{"compound": "F7 P1 Si1", "space_group": "P1̄", "method": "r2SCAN+rVV10", "mass density [g/cm^3]": 2.598, "mean nearest-neighbor separation [Å]": 1.605, "cell parameter a [Å]": 4.755, "b lattice parameter [Å]": 7.262, "c-axis length [Å]": 7.461, "average of the 3 shortest interatomic distances from the Si site [Å]": 1.787}
{"compound": "As1 Cs1 H4", "space_group": "C2", "method": "PBEsol", "mass density [g/cm^3]": 3.097, "mean nearest-neighbor separation [Å]": 1.866, "cell parameter a [Å]": 7.979, "b lattice parameter [Å]": 4.954, "c-axis length [Å]": 6.270, "angle between the a and c axes of the conventional cell [degrees]": 113.6}
{"compound": "TaTi2C2", "space_group": "P63/mmc", "method": "PBEsol", "mass density [g/cm^3]": 8.002, "mean nearest-neighbor separation [Å]": 2.100, "cell parameter a [Å]": 3.086, "c-axis length [Å]": 15.13, "average of the 6 shortest interatomic distances from the Ta site [Å]": 2.229}
{"compound": "Cu1 Ir1 W1", "space_group": "I4mm", "method": "r2SCAN", "mass density [g/cm^3]": 17.31, "mean nearest-neighbor separation [Å]": 2.638, "cell parameter a [Å]": 3.195, "c-axis length [Å]": 8.263, "average of the 14 shortest interatomic distances from the Ir site [Å]": 2.816}
{"compound": "Ge1 Mn1 Te3", "space_group": "R3̄", "system": "alternating spin-up and spin-down (101̄0) planes", "method": "rev-vdW-DF2", "mass density [g/cm^3]": 6.233, "mean nearest-neighbor separation [Å]": 2.632}
{"compound": "Ag1 Al1 S2", "space_group": "R3m", "method": "PBEsol", "mass density [g/cm^3]": 4.594, "mean nearest-neighbor separation [Å]": 2.395, "cell parameter a [Å]": 3.501, "c-axis length [Å]": 20.33, "min. NN distance for Ag [Å]": 2.377, "experimental value": "Ag1 Al1 S2 (chalcopyrite, I-42d): density = 3.94 g/cm³"}
{"compound": "Co1 Ir4 Mo3", "space_group": "Cmm2", "method": "r2SCAN", "mass density [g/cm^3]": 16.22, "mean nearest-neighbor separation [Å]": 2.643, "cell parameter a [Å]": 5.437, "b lattice parameter [Å]": 7.633, "c-axis length [Å]": 5.505, "average of the 12 shortest interatomic distances from the Ir site [Å]": 2.729}
{"compound": "Sb2CrO2S3", "space_group": "I4/mmm", "system": "spins alternating (101) planes", "method": "PBEsol", "mass density [g/cm^3]": 5.638, "mean nearest-neighbor separation [Å]": 2.281}
{"compound": "As2 Li1 Pd1 Sr2", "space_group": "Pmmn", "method": "PBEsol", "mass density [g/cm^3]": 5.229, "mean nearest-neighbor separation [Å]": 2.734, "cell parameter a [Å]": 4.279, "b lattice parameter [Å]": 8.599, "c-axis length [Å]": 7.569}
{"compound": "C1 Te2", "space_group": "P4₂/mnm", "method": "r2SCAN+rVV10", "mass density [g/cm^3]": 4.144, "mean nearest-neighbor separation [Å]": 1.905, "cell parameter a [Å]": 6.839, "c-axis length [Å]": 4.578, "average first-shell bond length around the Te site [Å]": 1.905}
{"compound": "Ba2 O6 Sb1 Tl1", "space_group": "Fm3̄m", "system": "(001) in-plane biaxial strain of -3%", "method": "HSE06", "mass density [g/cm^3]": 8.084, "mean nearest-neighbor separation [Å]": 2.162, "min. Tl–1NN distance [Å]": 2.125, "d_max from Tl to its first coordination shell [Å]": 2.320, "out-of-plane strain normal to (001) [%]": 2.641}
{"compound": "Cu2Co3PtAl2", "space_group": "Pmmm", "method": "r2SCAN", "mass density [g/cm^3]": 9.347, "mean nearest-neighbor separation [Å]": 2.491, "cell parameter a [Å]": 3.706, "b lattice parameter [Å]": 3.850, "c-axis length [Å]": 6.883, "average of the 12 shortest interatomic distances from the Cu site [Å]": 2.595}
{"compound": "1T-NbS₂", "method": "r2SCAN+D3(BJ)", "mass density [g/cm^3]": 4.508, "mean nearest-neighbor separation [Å]": 2.473, "cell parameter a [Å]": 3.370, "c-axis length [Å]": 5.881, "min. NN distance for Nb [Å]": 2.473, "experimental value": "NbS2 (P-3m1): a = 3.42, c = 5.938 Å (film, 293 K, synchrotron powder XRD); NbS2 (rhombohedral, R3m): density = 4.4 g/cm³ (298 K)"}
{"compound": "B20 PtAl", "system": "uniaxially strained by -0.8% along [001]", "method": "r2SCAN", "mass density [g/cm^3]": 12.74, "mean nearest-neighbor separation [Å]": 2.587, "min. Pt–1NN distance [Å]": 2.587, "d_max from Pt to its first coordination shell [Å]": 2.622, "mean lateral strain ε_lat [%]": 0.253, "experimental value": "unstrained PtAl (P213): density = 12.8 g/cm³ (X-ray)"}
{"compound": "Pt1 Se6 V1 Zr1", "space_group": "P3m1", "method": "rev-vdW-DF2", "mass density [g/cm^3]": 6.763, "mean nearest-neighbor separation [Å]": 2.581, "cell parameter a [Å]": 3.673, "c-axis length [Å]": 17.05, "average of the 6 shortest interatomic distances from the Zr site [Å]": 2.681}
{"compound": "Fe4 Ga5 Si3", "space_group": "C2", "method": "PBEsol", "mass density [g/cm^3]": 6.124, "mean nearest-neighbor separation [Å]": 2.303, "cell parameter a [Å]": 8.150, "b lattice parameter [Å]": 8.640, "c-axis length [Å]": 5.335, "angle between the a and c axes of the conventional cell [degrees]": 108.7}
{"compound": "ordered Ag₂In₀.₅Ga₂.₅", "space_group": "Cm", "method": "PBEsol", "mass density [g/cm^3]": 7.852, "mean nearest-neighbor separation [Å]": 2.689, "cell parameter a [Å]": 12.78, "b lattice parameter [Å]": 4.461, "c-axis length [Å]": 7.617, "angle between the a and c axes of the conventional cell [degrees]": 119.3}
{"compound": "LaPtAl2", "space_group": "Cmcm", "method": "PBEsol", "mass density [g/cm^3]": 7.604, "mean nearest-neighbor separation [Å]": 2.692, "cell parameter a [Å]": 4.269, "b lattice parameter [Å]": 18.20, "c-axis length [Å]": 4.363, "average first-shell bond length around the Al site [Å]": 2.555}
{"compound": "Ag3 As1 O4", "space_group": "P4̄3n", "system": "(001) in-plane biaxial strain of -2%", "method": "r2SCAN", "mass density [g/cm^3]": 6.706, "mean nearest-neighbor separation [Å]": 1.941, "min. O–1NN distance [Å]": 1.709, "d_max from O to its first coordination shell [Å]": 1.709, "out-of-plane strain normal to (001) [%]": 2.813, "experimental value": "unstrained Ag3 As1 O4 (P-43n): density = 6.657 g/cm³ (298 K)"}
{"compound": "Al1 Au4 Ca5", "space_group": "P4/mmm", "method": "r2SCAN", "mass density [g/cm^3]": 7.033, "mean nearest-neighbor separation [Å]": 3.129, "cell parameter a [Å]": 3.641, "c-axis length [Å]": 18.08, "average of the 14 shortest interatomic distances from the Al site [Å]": 3.402}
{"compound": "Ta3Co3Cu4", "space_group": "P3m1", "method": "PBEsol", "mass density [g/cm^3]": 12.07, "mean nearest-neighbor separation [Å]": 2.559, "cell parameter a [Å]": 2.687, "c-axis length [Å]": 21.43, "average of the 12 shortest interatomic distances from the Ta site [Å]": 2.722}
{"compound": "Ag9 Al5 Cd1", "space_group": "R3", "method": "r2SCAN", "mass density [g/cm^3]": 7.321, "mean nearest-neighbor separation [Å]": 2.639, "cell parameter a [Å]": 7.679, "c-axis length [Å]": 16.23, "average of the 11 shortest interatomic distances from the Cd site [Å]": 2.892}
{"compound": "Ba1 Mo1 O6 W1", "space_group": "P3̄1c", "method": "r2SCAN", "mass density [g/cm^3]": 6.112, "mean nearest-neighbor separation [Å]": 2.033, "cell parameter a [Å]": 5.367, "c-axis length [Å]": 11.18}
{"compound": "Cu1 Na1 Ni1 Se2", "space_group": "Cm", "method": "r2SCAN", "mass density [g/cm^3]": 5.415, "mean nearest-neighbor separation [Å]": 2.505, "cell parameter a [Å]": 6.683, "b lattice parameter [Å]": 3.856, "c-axis length [Å]": 7.216, "angle between the a and c axes of the conventional cell [degrees]": 90.03}
{"compound": "B2 N1 P1", "space_group": "Pm", "method": "r2SCAN+rVV10", "mass density [g/cm^3]": 2.211, "mean nearest-neighbor separation [Å]": 1.554, "cell parameter a [Å]": 5.712, "b lattice parameter [Å]": 7.030, "c-axis length [Å]": 5.714, "angle between the a and c axes of the conventional cell [degrees]": 119.3}
{"compound": "Co8 Mo1 Ta2 W1", "space_group": "P4̄m2", "method": "r2SCAN", "mass density [g/cm^3]": 12.80, "mean nearest-neighbor separation [Å]": 2.463, "cell parameter a [Å]": 4.674, "c-axis length [Å]": 6.610, "average of the 16 shortest interatomic distances from the Mo site [Å]": 2.772}
{"compound": "C3 Hf1 Mo1 Si1", "space_group": "P3m1", "method": "r2SCAN", "mass density [g/cm^3]": 7.208, "mean nearest-neighbor separation [Å]": 1.984, "cell parameter a [Å]": 3.367, "c-axis length [Å]": 15.88, "average of the 4 shortest interatomic distances from the Hf site [Å]": 2.127}
{"compound": "Co7 Pd2", "space_group": "P6̄2m", "method": "PBEsol", "mass density [g/cm^3]": 9.921, "mean nearest-neighbor separation [Å]": 2.396, "cell parameter a [Å]": 6.913, "c-axis length [Å]": 2.529, "average first-shell bond length around the Co site [Å]": 2.550}
{"compound": "As1 C2 Hf4 In1", "space_group": "P6̄m2", "method": "r2SCAN", "mass density [g/cm^3]": 11.55, "mean nearest-neighbor separation [Å]": 2.449, "cell parameter a [Å]": 3.364, "c-axis length [Å]": 13.60, "average of the 12 shortest interatomic distances from the As site [Å]": 3.043}
{"compound": "Ag5 Cu5 Sn2", "space_group": "Pmmm", "method": "r2SCAN", "mass density [g/cm^3]": 9.620, "mean nearest-neighbor separation [Å]": 2.698, "cell parameter a [Å]": 4.101, "b lattice parameter [Å]": 4.135, "c-axis length [Å]": 11.14, "average of the 12 shortest interatomic distances from the Cu site [Å]": 2.747}
{"compound": "Hf1 Na1 O5 P1", "space_group": "C2/c", "method": "HSE06", "mass density [g/cm^3]": 5.122, "mean nearest-neighbor separation [Å]": 1.727, "cell parameter a [Å]": 6.985, "b lattice parameter [Å]": 8.658, "angle between the a and c axes of the conventional cell [degrees]": 115.8}
{"compound": "PtAgF6", "space_group": "C2/m", "method": "r2SCAN", "mass density [g/cm^3]": 5.887, "mean nearest-neighbor separation [Å]": 1.965, "cell parameter a [Å]": 8.893, "b lattice parameter [Å]": 5.677, "c-axis length [Å]": 5.087, "angle between the a and c axes of the conventional cell [degrees]": 113.7}